{"formula": "SnGeTe2", "sg": "R3m", "case": "1 + 1 superlattice", "xc": "DFT-PBEsol", "volumetric mass density [g/cm3]": 6.498, "⟨dNN⟩ [Å]": 2.963, "a-axis length [Å]": 4.297, "length of lattice vector c [Å]": 21.41, "Ge–neighbour distance averaged over the 6 closest atoms [Å]": 2.985, "Sn–neighbour distance averaged over the 6 closest atoms [Å]": 3.137}
{"formula": "strontium calcium iron oxide (SrCaFe2O4)", "sg": "P4/mmm", "case": "2 + 2 superlattice", "xc": "DFT-PBEsol", "volumetric mass density [g/cm3]": 5.209, "⟨dNN⟩ [Å]": 2.058, "a-axis length [Å]": 3.809, "length of lattice vector c [Å]": 13.33, "Sr–neighbour distance averaged over the 8 closest atoms [Å]": 2.602, "Ca–neighbour distance averaged over the 8 closest atoms [Å]": 2.462}
{"formula": "zirconium tantalum titanium silicide (Zr2TaTiSi4)", "sg": "Pm", "case": "2 + 2 superlattice", "xc": "DFT-PBE", "volumetric mass density [g/cm3]": 6.622, "⟨dNN⟩ [Å]": 2.549, "a-axis length [Å]": 6.762, "cell length b [Å]": 3.749, "length of lattice vector c [Å]": 10.36, "angle between the a and c axes of the conventional cell [degrees]": 90.03}
{"formula": "MoWS2TeSe", "sg": "P3m1", "case": "2 + 2 superlattice", "xc": "PBE+D3(BJ)", "volumetric mass density [g/cm3]": 7.851, "⟨dNN⟩ [Å]": 2.484, "a-axis length [Å]": 3.265, "length of lattice vector c [Å]": 25.22, "Se–neighbour distance averaged over the 3 closest atoms [Å]": 2.540, "Te–neighbour distance averaged over the 3 closest atoms [Å]": 2.709}
{"formula": "tantalum carbide (TaC)", "sg": "P-62m", "xc": "DFT-r2SCAN", "volumetric mass density [g/cm3]": 13.17, "⟨dNN⟩ [Å]": 2.164, "a-axis length [Å]": 5.300, "length of lattice vector c [Å]": 3.001, "C–neighbour distance averaged over the 5 closest atoms [Å]": 2.190, "lab value": "TaC (fcc, Fm-3m): density 14.5 g/cm³"}
{"formula": "Ca3La3Pb2 intermetallic", "sg": "R-3m", "case": "1 + 1 superlattice", "xc": "DFT-PBEsol", "volumetric mass density [g/cm3]": 6.298, "⟨dNN⟩ [Å]": 3.490, "a-axis length [Å]": 6.980, "length of lattice vector c [Å]": 17.83, "Ca–neighbour distance averaged over the 12 closest atoms [Å]": 3.540, "La–neighbour distance averaged over the 12 closest atoms [Å]": 3.540}
{"formula": "vanadium gallium phosphide (V2GaP)", "sg": "P6_3/mmc", "xc": "DFT-PBE", "volumetric mass density [g/cm3]": 5.693, "⟨dNN⟩ [Å]": 2.384, "a-axis length [Å]": 3.347, "length of lattice vector c [Å]": 12.18, "P–neighbour distance averaged over the 6 closest atoms [Å]": 2.297}
{"formula": "MgSnSiGeN4", "sg": "Cm", "case": "1 + 1 superlattice", "xc": "DFT-r2SCAN", "volumetric mass density [g/cm3]": 4.921, "⟨dNN⟩ [Å]": 1.846, "a-axis length [Å]": 8.780, "cell length b [Å]": 5.490, "length of lattice vector c [Å]": 5.017, "angle between the a and c axes of the conventional cell [degrees]": 123.2}
{"formula": "cubic SrF2", "sg": "Fm-3m", "xc": "DFT-PBE", "volumetric mass density [g/cm3]": 4.141, "⟨dNN⟩ [Å]": 2.539, "a-axis length [Å]": 5.863, "Sr–neighbour distance averaged over the 8 closest atoms [Å]": 2.539, "lab value": "density 4.24 g/cm³ (293 K), a = 5.78 Å"}
{"formula": "WMoTi2CN", "sg": "Imm2", "case": "1 + 1 superlattice", "xc": "DFT-r2SCAN", "volumetric mass density [g/cm3]": 8.833, "⟨dNN⟩ [Å]": 2.046, "a-axis length [Å]": 4.169, "cell length b [Å]": 4.299, "length of lattice vector c [Å]": 8.425, "Mo–neighbour distance averaged over the 3 closest atoms [Å]": 2.122}
{"formula": "fcc Sc", "xc": "DFT-r2SCAN", "volumetric mass density [g/cm3]": 2.972, "⟨dNN⟩ [Å]": 3.287, "a-axis length [Å]": 4.649, "Sc–neighbour distance averaged over the 12 closest atoms [Å]": 3.287, "lab value": "a = 4.541 Å (diffraction); Sc (hexagonal, P63/mmc): density 2.989 g/cm³"}
{"formula": "TiAl intermetallic", "sg": "P-6m2", "case": "1 + 1 superlattice", "xc": "DFT-PBEsol", "volumetric mass density [g/cm3]": 3.838, "⟨dNN⟩ [Å]": 2.835, "a-axis length [Å]": 2.845, "length of lattice vector c [Å]": 4.621, "Ti–neighbour distance averaged over the 12 closest atoms [Å]": 2.840, "Al–neighbour distance averaged over the 12 closest atoms [Å]": 2.840, "lab value": "TiAl (P4/mmm): density 3.91 g/cm³"}
{"formula": "V3Mn3SnPb", "sg": "P-6m2", "case": "1 + 1 superlattice", "xc": "DFT-PBEsol", "volumetric mass density [g/cm3]": 9.249, "⟨dNN⟩ [Å]": 2.522, "a-axis length [Å]": 5.595, "length of lattice vector c [Å]": 4.263, "Sn–neighbour distance averaged over the 12 closest atoms [Å]": 2.803, "Pb–neighbour distance averaged over the 12 closest atoms [Å]": 2.810}
{"formula": "Sr2TiSnO6", "sg": "R-3m", "case": "2 + 2 superlattice", "xc": "DFT-PBE", "volumetric mass density [g/cm3]": 5.580, "⟨dNN⟩ [Å]": 2.153, "a-axis length [Å]": 5.686, "length of lattice vector c [Å]": 27.92, "Ti–neighbour distance averaged over the 6 closest atoms [Å]": 1.975, "Sn–neighbour distance averaged over the 6 closest atoms [Å]": 2.049}
{"formula": "In4Ga2Sb3As3", "sg": "P-4m2", "case": "1 + 1 superlattice", "xc": "DFT-r2SCAN", "volumetric mass density [g/cm3]": 5.528, "⟨dNN⟩ [Å]": 2.635, "a-axis length [Å]": 4.375, "length of lattice vector c [Å]": 18.66, "Sb–neighbour distance averaged over the 4 closest atoms [Å]": 2.747, "As–neighbour distance averaged over the 4 closest atoms [Å]": 2.626}
{"formula": "indium aluminum gallium nitride (InAlGaN3)", "sg": "Pmm2", "case": "2 + 2 superlattice", "xc": "DFT-PBE", "volumetric mass density [g/cm3]": 5.559, "⟨dNN⟩ [Å]": 1.967, "a-axis length [Å]": 3.279, "cell length b [Å]": 9.898, "length of lattice vector c [Å]": 9.334, "Ga–neighbour distance averaged over the 4 closest atoms [Å]": 1.974}
{"formula": "cobalt nickel telluride (CoNiTe4)", "sg": "P-3m1", "case": "1 + 1 superlattice", "xc": "DFT-PBEsol", "volumetric mass density [g/cm3]": 8.009, "⟨dNN⟩ [Å]": 2.540, "a-axis length [Å]": 3.798, "length of lattice vector c [Å]": 10.43, "Ni–neighbour distance averaged over the 6 closest atoms [Å]": 2.548, "Co–neighbour distance averaged over the 6 closest atoms [Å]": 2.532}
{"formula": "scandium tantalum niobium oxide (Sc2TaNbO8)", "sg": "P2", "case": "1 + 1 superlattice", "xc": "DFT (LDA)", "volumetric mass density [g/cm3]": 6.111, "a-axis length [Å]": 4.758, "cell length b [Å]": 5.592, "length of lattice vector c [Å]": 5.023, "angle between the a and c axes of the conventional cell [degrees]": 91.25, "Ta–neighbour distance averaged over the 6 closest atoms [Å]": 1.983}
{"formula": "indium gallium selenide (InGaSe2)", "sg": "Pmn2_1", "xc": "DFT-PBEsol", "volumetric mass density [g/cm3]": 6.037, "⟨dNN⟩ [Å]": 2.560, "a-axis length [Å]": 3.981, "cell length b [Å]": 10.60, "length of lattice vector c [Å]": 4.463, "Se–neighbour distance averaged over the 3 closest atoms [Å]": 2.595}
{"formula": "CsKSn2I6", "sg": "P4/mmm", "case": "2 + 2 superlattice", "xc": "DFT-PBE", "volumetric mass density [g/cm3]": 3.914, "⟨dNN⟩ [Å]": 3.387, "a-axis length [Å]": 6.285, "length of lattice vector c [Å]": 25.14, "Cs–neighbour distance averaged over the 12 closest atoms [Å]": 4.478, "K–neighbour distance averaged over the 12 closest atoms [Å]": 4.412}
{"formula": "CoNiCu2Al4 intermetallic", "sg": "P4/mmm", "case": "1 + 1 superlattice", "xc": "DFT-PBE", "volumetric mass density [g/cm3]": 5.814, "⟨dNN⟩ [Å]": 2.514, "a-axis length [Å]": 2.907, "length of lattice vector c [Å]": 11.92, "Co–neighbour distance averaged over the 8 closest atoms [Å]": 2.478, "Ni–neighbour distance averaged over the 8 closest atoms [Å]": 2.503}
{"formula": "Ag2K4AsP", "sg": "C2/m", "case": "2 + 2 superlattice", "xc": "DFT-r2SCAN", "volumetric mass density [g/cm3]": 3.430, "⟨dNN⟩ [Å]": 2.926, "a-axis length [Å]": 7.815, "cell length b [Å]": 9.909, "length of lattice vector c [Å]": 11.95, "angle between the a and c axes of the conventional cell [degrees]": 90.03}
{"formula": "magnesium copper oxide (MgCuO2)", "sg": "P-6m2", "xc": "DFT-PBEsol", "volumetric mass density [g/cm3]": 4.609, "⟨dNN⟩ [Å]": 2.015, "a-axis length [Å]": 3.490, "length of lattice vector c [Å]": 4.095, "Cu–neighbour distance averaged over the 5 closest atoms [Å]": 2.028}
{"formula": "yttrium gallium nitride (Y2GaN3)", "sg": "P-3m1", "xc": "DFT-PBE", "volumetric mass density [g/cm3]": 6.140, "⟨dNN⟩ [Å]": 2.332, "a-axis length [Å]": 3.372, "length of lattice vector c [Å]": 7.950, "Ga–neighbour distance averaged over the 6 closest atoms [Å]": 2.272}
{"formula": "hafnium titanium oxide (HfTiO4)", "sg": "Pmma", "case": "2 + 2 superlattice", "xc": "DFT-PBE", "volumetric mass density [g/cm3]": 6.213, "⟨dNN⟩ [Å]": 1.994, "a-axis length [Å]": 3.917, "cell length b [Å]": 3.900, "length of lattice vector c [Å]": 10.16, "Ti–neighbour distance averaged over the 6 closest atoms [Å]": 1.986, "lab value": "HfTiO4 (Pbcn): density 7.21 g/cm³"}
{"formula": "cadmium manganese nickel oxide (Cd2MnNiO4)", "sg": "P3m1", "case": "2 + 2 superlattice", "xc": "DFT (LDA)", "remark": "not the ground state", "volumetric mass density [g/cm3]": 6.327, "⟨dNN⟩ [Å]": 1.980, "a-axis length [Å]": 3.324, "length of lattice vector c [Å]": 22.08, "Ni–neighbour distance averaged over the 4 closest atoms [Å]": 1.941, "Mn–neighbour distance averaged over the 4 closest atoms [Å]": 1.967}
{"formula": "Cd2TeSe", "sg": "P4/nmm", "case": "2 + 2 superlattice", "xc": "DFT-PBE", "volumetric mass density [g/cm3]": 6.796, "⟨dNN⟩ [Å]": 2.858, "a-axis length [Å]": 4.195, "length of lattice vector c [Å]": 11.98, "Te–neighbour distance averaged over the 6 closest atoms [Å]": 3.035, "Se–neighbour distance averaged over the 6 closest atoms [Å]": 2.920}
{"formula": "PdCd2Zn intermetallic", "sg": "Pmm2", "xc": "DFT-PBE", "volumetric mass density [g/cm3]": 9.179, "⟨dNN⟩ [Å]": 2.819, "a-axis length [Å]": 3.093, "cell length b [Å]": 4.603, "length of lattice vector c [Å]": 5.039, "Pd–neighbour distance averaged over the 12 closest atoms [Å]": 2.928}
{"formula": "IrCu3 intermetallic", "sg": "R-3m", "xc": "DFT-PBE", "volumetric mass density [g/cm3]": 12.38, "⟨dNN⟩ [Å]": 2.576, "a-axis length [Å]": 2.649, "length of lattice vector c [Å]": 25.36, "Cu–neighbour distance averaged over the 12 closest atoms [Å]": 2.619}
{"formula": "manganese iron tungsten silicide (MnFeW2Si4)", "sg": "Pmc2_1", "case": "2 + 2 superlattice", "xc": "DFT-PBEsol", "volumetric mass density [g/cm3]": 9.411, "⟨dNN⟩ [Å]": 2.394, "a-axis length [Å]": 3.925, "cell length b [Å]": 6.141, "length of lattice vector c [Å]": 8.650, "Mn–neighbour distance averaged over the 7 closest atoms [Å]": 2.486}
{"formula": "Ni2SeS", "sg": "R3m", "case": "2 + 2 superlattice", "xc": "DFT-r2SCAN", "volumetric mass density [g/cm3]": 6.467, "⟨dNN⟩ [Å]": 2.290, "a-axis length [Å]": 9.722, "length of lattice vector c [Å]": 12.90, "S–neighbour distance averaged over the 5 closest atoms [Å]": 2.294, "Se–neighbour distance averaged over the 5 closest atoms [Å]": 2.401}
{"formula": "CaZrIr4", "sg": "Pmma", "case": "2 + 2 superlattice", "xc": "DFT-PBEsol", "volumetric mass density [g/cm3]": 14.59, "⟨dNN⟩ [Å]": 2.706, "a-axis length [Å]": 5.229, "cell length b [Å]": 5.336, "length of lattice vector c [Å]": 7.344, "Ca–neighbour distance averaged over the 16 closest atoms [Å]": 3.146}